HSE06, on the structure from r²SCAN+U predicts that Nb3V3O8 (space group P21/m) has an ε∞ (HSE06) of 10.26.

HSE06, on the structure from r²SCAN+rVV10 predicts that NaAl(CN2)2 (space group Pnma) has an ε∞ (HSE06) of 2.84.

HSE06, on the structure from r²SCAN predicts that CuInP4 (space group F222) has an ε∞ (HSE06) of 12.79.

HSE06, on the structure from r²SCAN predicts that VO2F (space group P63/m) has an ε∞ (HSE06) of 3.01.

HSE06, on the structure from r²SCAN gives orthorhombic-I TiO2 an ε∞ (HSE06) of 6.54. As measured, TiO2 (rutile, P42/mnm) has an electronic permittivity of 7.37 (weighted mean over directions).

HSE06, on the structure from r²SCAN gives GdAgTi2O6 (space group Pmn21) an ε∞ (HSE06) of 5.45.

HSE06, on the structure from r²SCAN predicts that CaZrO3 (space group R-3) has an ε∞ (HSE06) of 3.62.

HSE06, on the structure from r²SCAN predicts that TiSn9O20 (space group C2/m) has an ε∞ (HSE06) of 4.09.

HSE06, on the structure from r²SCAN predicts that Ba2Zn2ClF7 (space group P21/m) has an ε∞ (HSE06) of 2.49.

HSE06, on the structure from r²SCAN+U gives ilmenite-type NiMnO3 (space group R-3) an ε∞ (HSE06) of 6.47.

HSE06, on the structure from r²SCAN predicts that Li2Sr8O(O2)8 (space group I4/mmm) has an ε∞ (HSE06) of 2.99.

HSE06, on the structure from r²SCAN+rVV10 gives 2H-MoSe2 (space group P63/mmc) an ε∞ (HSE06) of 12.46. In the lab, it shows an electronic permittivity of 17.1 (2H, in the basal plane, infrared reflectivity).

HSE06, on the structure from r²SCAN+rVV10 gives RbErCdCl6 (space group P312) an ε∞ (HSE06) of 2.45.

HSE06, on the structure from r²SCAN+U predicts that Cr3O5 (space group P-1) has an ε∞ (HSE06) of 5.40.

HSE06, on the structure from r²SCAN+rVV10 gives SnO (space group P31c) an ε∞ (HSE06) of 6.96.

HSE06, on the structure from r²SCAN predicts that LiBO2 (space group C2/m) has an ε∞ (HSE06) of 2.48.

HSE06, on the structure from r²SCAN+rVV10 predicts that LiPtSbS3 (space group P212121) has an ε∞ (HSE06) of 8.82.

HSE06, on the structure from r²SCAN predicts that CdGa2SiN4 (space group R-3) has an ε∞ (HSE06) of 3.66.

HSE06, on the structure from r²SCAN+rVV10 gives InMo3Re3Se8 (space group R3) an ε∞ (HSE06) of 13.61.

HSE06, on the structure from r²SCANh predicts that K4TaNb3O8F8 (space group P2/c) has an ε∞ (HSE06) of 2.98.

HSE06, on the structure from r²SCAN+rVV10 gives Li3Ti4Pt4In3Sn (space group R3m) an ε∞ (HSE06) of 18.24.

HSE06, on the structure from r²SCAN+rVV10 predicts that IrPS (space group P213) has an ε∞ (HSE06) of 11.86.

HSE06, on the structure from r²SCAN+rVV10 gives TlI2 (space group P21/c) an ε∞ (HSE06) of 6.61.

HSE06, on the structure from r²SCAN predicts that BaZnClF3 (space group Cmc21) has an ε∞ (HSE06) of 2.62.

HSE06, on the structure from r²SCAN predicts that GdTa3O6 (space group P6322) has an ε∞ (HSE06) of 7.32.

HSE06, on the structure from r²SCAN gives Gd2Au4O9 (space group P42/mnm) an ε∞ (HSE06) of 5.44.

HSE06, on the structure from r²SCANh predicts that LaCdGaTiO6 (space group Pc) has an ε∞ (HSE06) of 4.82.

HSE06, on the structure from r²SCAN predicts that β-TeO2 (space group Pbca) has an ε∞ (HSE06) of 4.30. In the lab, TeO2 (alpha, tetragonal paratellurite, P41212) shows an electronic permittivity of 5.38 (single crystal, along c, 300 K, FT-IR reflectance).

HSE06, on the structure from r²SCAN+rVV10 predicts that Rb3Er2Cl9 (space group P-3m1) has an ε∞ (HSE06) of 2.69.

HSE06, on the structure from r²SCAN+U gives AlVO4 (space group C2/m) an ε∞ (HSE06) of 4.35.